Computed values

According to MACE-MPA-0 (machine-learned potential), the (11-20) surface of VWAl (space group P3m1) (6.5 Å thin film) has a surface energy of 2.25 J/m². At the HSE06 level, Na4Ag2SbBi (space group Amm2) shows a formation energy of -0.39 eV per atom. According to r2SCAN+rVV10, Pt_Al in gahnite (ZnAl2O4) (substitution level 1/8) has a net spin moment of the cell of 1 μB and a largest spin moment on one atom of 0.543 μB. According to r2SCAN+rVV10, rhombohedral Sb2Te3 (space group R-3m) has a lattice constant a of 4.290 Å and a lattice constant c of 30.99 Å. Experimentally, it has a = 4.24 Å (hexagonal). According to rVV10, Mg2TeCl2 (space group R-3m) has a formation energy of -1.49 eV per atom. According to r2SCAN+rVV10, Vac_V[0] (site 2 of 7) in V15Co (space group Cmmm) (supercell size: 32 atoms) has a density of states within about 0.4 eV of the Fermi level of 1.408 states/eV per atom. According to r²SCAN, the (100) surface of Nb6VPt (space group I4/mmm) (11.4 Å film) has a mean distance to the nearest neighbour of 2.721 Å, a distance between the film's outermost nuclei of 9.190 Å and a shortest distance between two atoms of 2.656 Å. According to PBEsol, CdHg3SSe3 (space group Amm2) has a volume of 27.9 Å³ per atom. According to r²SCAN, V_P[0] (site 6 of 6) in In7P6Sb (space group P1) (pure-element reservoirs, 28-atom supercell) has a formation energy of 2.90 eV. At the HSE06 level, VIr7 (space group Fm-3m) shows a density of states within about 0.4 eV of the Fermi level of 0.610 states/eV per atom. At the LDA level, a film with its surfaces parallel to the (11-20) planes of KZnP (film thickness ~8 Å) shows an electron affinity of 2.73 eV. At the r2SCAN+D4 level, the (110) surface of LaSO (space group Cmce) (10.7 Å thin film) shows an ionization energy of 3.81 eV. According to r2SCAN+SOC, the (11-20) surface of V6Mo (space group R-3) (11.1 Å thin film) has a computed band gap of 0.00 eV. According to HSE06, Se substituting for Br in a sheet of CaOBr (1 in 8) (remark: doubtful) has an electron affinity of 6.12 eV. According to PBEsol, Pb3SeTe2 (space group C2/c) has a formation energy of -0.41 eV per atom. At the r²SCAN level, the (110) surface of Nb3IrPt2 (space group P4/mmm) (4.0 Å thin film) shows a computed band gap of 0.00 eV. At the HISS+SOC level, the (010) surface of Li3TaO4 (space group C2/m) (7.6 Å thin film) (remark: doubtful: it includes the strain energy of another functional's geometry) shows a surface energy of 1.64 J/m². At the r²SCAN level, Ga_i[0] in Y6GaAs2Se3 (space group C2/m) (supercell size: 36 atoms) shows a largest shift of a host atom of 0.501 Å. According to r2SCAN+SOC, the (010) surface of BaPtAuBi2 (space group P21/m) (9.8 Å thin film) has a work function of 3.65 eV. According to GW (G0W0 from r2SCAN), Se substituting for Te (next to 1 Ag and 2 In) in AgIn5Te8 (space group P-42m) (1 in 16) has a computed widest gap near the Fermi level of 0.967 eV and a computed gap between filled and empty levels of 0.967 eV. As measured, undoped AgIn5Te8 (P-42m) has a band gap of 1.11 eV (optical). At the PET-OMat-S (machine-learned potential) level, Sc8Rh4Co2NiPd (space group P2/m) shows a formation energy of -0.75 eV per atom. At the r²SCAN level, a film with its surfaces parallel to the (110) planes of Ca4ZrPd5 (~10 Å thick ({110} of the parent cubic lattice), outermost Ca replaced by Cd) shows a work function of 4.18 eV. According to PET-OMAD-S (machine-learned potential), TaAu2Cu (space group P4mm) has a bulk modulus of 173 GPa. According to HSEsol, Te_i[0] in Cu6NbWTe8 (space group P-4m2) (supercell size: 32 atoms) has a density of states within about 0.4 eV of the Fermi level of 0.145 states/eV per atom.